DFT results

compound	symmetry	theory	V/N [Å³/atom]	lab value
AlF5Mn	Immm	r²SCAN	12.2	AlF5Mn (Cmcm): volume = 12.03 Å³/atom (diffraction)